DFT results

We ran rev-vdW-DF2 on CaPb2I6 in I-4m2, #119 and found that its cell volume per atom is 47.5 Å³ per atom.
We ran r2SCAN on Pb3BiTe5 in P3m1, #156 and found that its cell volume per atom is 35.3 Å³ per atom.
When Na3MoO4Br in P4/nmm is calculated with r2SCAN+U, the cell volume per atom is 17.1 Å³ per atom.
When TiCuGe2 in P4/nmm, #129 is calculated with r2SCAN, the cell volume per atom is 14.9 Å³ per atom.
We ran r2SCAN on ThHfAsTe2 in Cmcm, #63 and found that its cell volume per atom is 27.8 Å³ per atom.
When AuBe71 in P-62m, #189 is calculated with r2SCAN, the cell volume per atom is 8.1 Å³ per atom.
We ran PBE on Cs2Cu9Te2Se5 in I4mm, #107 and found that its cell volume per atom is 22.0 Å³ per atom.
We ran r2SCAN on YAgTe2 in P-42_1m, #113 and found that its cell volume per atom is 29.9 Å³ per atom.
We ran r2SCAN+rVV10 on TlBaOBr in P2_1/m, #11 and found that its cell volume per atom is 27.3 Å³ per atom.
We ran r2SCAN on RbIr2B2 in I4/mmm, #139 and found that its cell volume per atom is 19.3 Å³ per atom.
When SrAl2O4 (P21) is measured, the volume is 13.71 Å³/atom (diffraction). We ran r2SCAN on SrAl2O4 in Pnma, #62 and found that its cell volume per atom is 10.2 Å³ per atom.
When MgRhP in Pnma, #62 is calculated with r2SCAN, the cell volume per atom is 14.7 Å³ per atom.
When CsPt in R-3m, #166 is calculated with optB86b-vdW, the cell volume per atom is 34.9 Å³ per atom.
When BaCuP in P6_3/mmc, #194 is calculated with r2SCAN+rVV10, the cell volume per atom is 23.0 Å³ per atom.
We ran r2SCAN+rVV10 on In3Te4 in R-3m and found that its cell volume per atom is 31.0 Å³ per atom.
When LiBa2IrP in P63/mmc is calculated with PBE, the cell volume per atom is 28.2 Å³ per atom.
We ran r2SCAN on TiNbPt8 in P4/m and found that its cell volume per atom is 15.4 Å³ per atom.
We ran r2SCAN on Ba2ZnCl6 in P21 and found that its cell volume per atom is 28.1 Å³ per atom.
In the lab, Cs2KBiF6 (Fm-3m) shows a volume of 21.83 Å³/atom (diffraction). When Cs2KBiF6 in R-3, #148 is calculated with r2SCAN, the cell volume per atom is 21.9 Å³ per atom.
When Tl3InCl4 in Pm-3m, #221 is calculated with r2SCAN+rVV10, the cell volume per atom is 32.0 Å³ per atom.
When Au2Sb in P-3m1, #164 is calculated with r2SCAN, the cell volume per atom is 22.0 Å³ per atom.
When TaOAt2 in C2/m, #12 is calculated with HSE06+D3, the cell volume per atom is 27.0 Å³ per atom.
We ran r2SCAN+rVV10 on Na3MgSbTe in P4/nmm and found that its cell volume per atom is 29.7 Å³ per atom.
Experiment gives LiYO2 (P21/c) a volume of 12.87 Å³/atom (diffraction). When tetragonal LiYO2 is calculated with r2SCAN, the cell volume per atom is 12.8 Å³ per atom.
We ran PBEsol on NaCaAlH6 in F-43m, #216 and found that its cell volume per atom is 9.8 Å³ per atom.
We ran r2SCAN on CaAsO2I in Cmcm, #63 and found that its cell volume per atom is 19.1 Å³ per atom.
When Ba2PdO3 (Immm) is measured, the volume is 17.39 Å³/atom (diffraction). We ran r2SCAN on Ba2PdO3 in Immm and found that its cell volume per atom is 17.5 Å³ per atom.
We ran r2SCAN on K2CdF4 in Pbam, #55 and found that its cell volume per atom is 17.2 Å³ per atom.
Measurements on Rh (Fm-3m) find a volume of 13.75 Å³/atom (diffraction). We ran PBE on hcp Rh and found that its cell volume per atom is 14.1 Å³ per atom.
We ran r2SCAN on RbBaNbS4 in Pnma, #62 and found that its cell volume per atom is 30.0 Å³ per atom.
When KNb2Se4 in Pmm2 is calculated with r2SCAN, the cell volume per atom is 25.8 Å³ per atom.
We ran r2SCAN+rVV10 on Hf2SnSb3 in P-4m2 and found that its cell volume per atom is 23.5 Å³ per atom.